DFT results

compound	symmetry	case	measured	theory	remark	result
AsF<sub>6</sub>Rb	R-3	-	-	DFT-PBEsol	doubtful: two programs disagree under PBEsol	V/N 15.7 Å^3/atom
Au2Pb	Fd-3m	+0.8% biaxial strain in the (001) plane	-	DFT-r2SCAN	doubtful: the k-mesh, or the interpolation on it, may be too coarse; without LO-TO splitting	maximum zone-center phonon frequency (no LO-TO splitting) 171 cm-1
Bi<sub>2</sub>NiO<sub>6</sub>Pb	R3	-	-	DFT-PBEsol	-	V/N 13.6 Å^3/atom
MnFePt2	Pmmm	+1.6% uniaxial strain along [010]	-	DFT-PBE	-	distance from Fe to its farthest first-shell neighbor 2.760 Å; strain averaged over the two transverse directions -0.584 %
CaHoPd2	Fm-3m	-1.5% biaxial strain in the (001) plane	-	DFT-PBEsol	not the ground state	V/N 20.4 Å^3/atom
AlBN<sub>2</sub>	P3m1	-	-	WC	-	V/N 8.2 Å^3/atom
AsGa<sub>3</sub>N<sub>4</sub>	P3m1	-	-	PBE0	-	calculated band gap 1.18 eV
Ti2V2Si3Ge	Pm	-	-	DFT-PBE	-	ΔH<sub>f</sub> -0.51 eV atom⁻¹
In3AsSb2	P3m1	-	-	DFT-PBEsol	-	V/N 32.5 Å^3/atom
BrIRb<sub>2</sub>	P4/mmm	-	-	DFT (LDA)	-	ΔH<sub>f</sub> -2.14 eV atom⁻¹
NaYF4	R-3m	-	-	DFT-PBE	-	effective mass of electrons 0.57 m₀
RbNbO3	Pm-3m	-	RbNbO3 (P-1): volume = 17.24 Å³/atom (diffraction)	vdW-DF-C09	-	V/N 13.1 Å^3/atom
CdO<sub>8</sub>Rh<sub>4</sub>Zn	F-43m	-	-	MACE-MPA-0 (machine-learned potential)	-	bulk modulus K 162 GPa
Cd<sub>4</sub>MgO<sub>5</sub>	R3m	-	-	DFT-PBE	-	ΔH<sub>f</sub> -1.28 eV atom⁻¹
AlH<sub>4</sub>Tl	I4/mcm	+4.5% biaxial strain in the (001) plane, other dimensions held	-	GLLB-SC	-	effective mass of electrons 0.35 m₀
IrRu	P4/mmm	-	-	DFT-r2SCAN	-	V/N 13.9 Å^3/atom